First-principles data

Compound & Symmetry & measured & Functional & Volume per atom [Å³ per atom] \\
\hline
orthorhombic strontium copper chromium sulfide (SrCuCrS$_3$) & Cmcm & - & r²SCAN & 18.7 \\
K4V13O8F14 & Cmmm & - & r2SCAN+U & 12.6 \\
tetragonal LaMn$_2$Ga$_2$ intermetallic & I4/mmm & - & r²SCAN & 20.4 \\
orthorhombic cesium manganese tin telluride (Cs$_2$Mn$_4$SnTe$_3$) & Amm2 & - & r²SCAN & 32.7 \\
hexagonal potassium gold antimonide (KAuSb) & P6$_3$/mmc & - & r2SCAN+rVV10 & 31.1 \\
K2MgCl4 & I4/mmm & - & r2SCAN+rVV10 & 26.5 \\
tetragonal Na$_3$Li$_4$Ca$_4$Bi$_5$ intermetallic & I$\bar{4}$ & - & r²SCAN & 30.4 \\
Ni3Tl2S2 & R-3m & - & r²SCAN & 17.2 \\
Sr3Be3W2O12 & Ia-3d & - & r²SCAN & 11.3 \\
tetragonal lithium calcium fluoride (Li$_2$CaF$_4$) & P4/nmm & - & r²SCAN & 10.6 \\
triclinic NbTe$_3$Br$_6$ & P1 & - & r2SCAN+rVV10 & 33.8 \\
mullite-type Al$_2$Fe$_2$Bi$_2$O$_9$ & - & - & r²SCAN & 12.9 \\
rhombohedral Al$_2$NiGeO$_6$ & R3 & - & r²SCAN & 9.0 \\
Na2CN2 & C2/m & - & r²SCAN & 12.8 \\
monoclinic TaI$_2$Br$_3$ & C2/m & - & r2SCAN+rVV10 & 34.3 \\
Pt3Sb & Pm-3m & - & r²SCAN & 16.7 \\
rhombohedral Li$_6$Al intermetallic & R$\bar{3}$m & - & GGA-PBE & 18.1 \\
hexagonal ErPdSn intermetallic & P$\bar{6}$2m & - & GGA-PBE & 21.6 \\
monoclinic calcium gadolinium silver sulfide (CaGdAgS$_3$) & C2/c & - & r2SCAN+rVV10 & 22.2 \\
rhombohedral KRuS$_2$O$_8$ & R$\bar{3}$ & - & r²SCAN & 13.1 \\
SrIr2Sn2 & P4/nmm & - & r²SCAN & 22.2 \\
orthorhombic CrSbSe$_3$ & Pnma & - & r²SCAN & 24.3 \\
orthorhombic cesium sodium bromide (Cs$_2$NaBr$_3$) & Pmmm & - & r2SCAN+rVV10 & 37.7 \\
Li2Pt3O7 & C2/m & - & r²SCAN & 11.2 \\
orthorhombic BeSiO$_3$ & Pbcm & - & HSE & 10.6 \\
NaCo3S5 & Cmcm & - & r²SCAN & 15.2 \\
tetragonal AlBiPoTe$_4$ & I$\bar{4}$ & - & r2SCAN+rVV10 & 35.1 \\
PtSbAs & P213 & - & GGA-PBE & 20.9 \\
Sr4Co3O9 & Cm & - & r2SCAN+U & 12.7 \\
orthorhombic calcium lutetium manganese germanide (CaLuMnGe$_2$) & Cmcm & - & r²SCAN & 21.1 \\
CsCl-type FeV & - & volume 12.32 Å³/atom (diffraction) & GGA-PBE & 11.9 \\
FeAlF6 & R-3 & - & r2SCAN+U & 11.6 \\